DFT results

As measured, unstrained In2O3 (Ia-3) has an optical gap of 3.7 eV (roughly, the onset of strong absorption, above a weak onset, at an unstated temperature). With WC, we obtain for In2O3 (Pbcn) (+3.6% shear strain between [001] and [010]) a calculated smallest direct gap of 0.872 eV.
As measured, Zn2SiO4 (willemite, R-3) has a band gap of 5.4 eV. With DFT (PBEsol), we obtain for Zn2SiO4 (I-42d) a calculated smallest direct gap of 2.797 eV.
With GW (G₀W₀@HSE06), we obtain for In2HfSiO7 (Cm, no. 8) a calculated smallest direct gap of 5.237 eV.
Calculations on YSiO (R-3m) with r2SCAN meta-GGA yield a calculated smallest direct gap of 1.192 eV.
With HSE06+D3, we obtain for C16H4Cl4N4 (P-1, no. 2) (pressurized to 1 GPa) a calculated smallest direct gap of 2.354 eV.
In experiments on unstrained YNbO4 (C2/c), the band gap is 4.1 eV (powder, absorption edge and luminescence excitation). Calculations on monoclinic YNbO4 (+3.38% shear deformation between [100] and [010]) with GLLB-SC yield a calculated smallest direct gap of 6.547 eV.
Calculations on C4H10O (P1, no. 1) with HSE06+D3(BJ) yield a calculated smallest direct gap of 7.512 eV.
With r2SCAN+D3(BJ), we obtain for Cs2KBiBr6 (Fm-3m) a calculated smallest direct gap of 3.842 eV.
In the lab, V2O5 (Pmmn) shows a smallest direct gap of 2.3 eV (powder, diffuse reflectance). With HSE06 hybrid DFT, we obtain for B-V2O5 (C2/c) a calculated smallest direct gap of 2.720 eV.
Calculations on C16H22Br6F2As2Sn (P-1, no. 2) with DD-PBE0 yield a calculated smallest direct gap of 3.656 eV.
Calculations on Y2ScInN4 (Cmmm) with PBE0 yield a calculated smallest direct gap of 2.583 eV.
Calculations on Y2ScBiS6 (C2/m) with B3LYP yield a calculated smallest direct gap of 1.936 eV.
With TM, we obtain for Mg2PbCl6 (P-31m) (+1.5% biaxial strain in the (0001) plane) a calculated smallest direct gap of 4.337 eV.
With r2SCAN meta-GGA, we obtain for ordered Cd0.125Zn0.875O (P3m1, no. 156) (biaxially strained by +2% in the (11-20) plane, cell otherwise fixed) a calculated smallest direct gap of 0.539 eV.
Calculations on PbGeGa2F10 (C2) with HSE06 hybrid DFT yield a calculated smallest direct gap of 5.394 eV.
With AK13, we obtain for Pb4Sn3Se2Te5 (R3m, no. 160) a calculated smallest direct gap of 0.792 eV.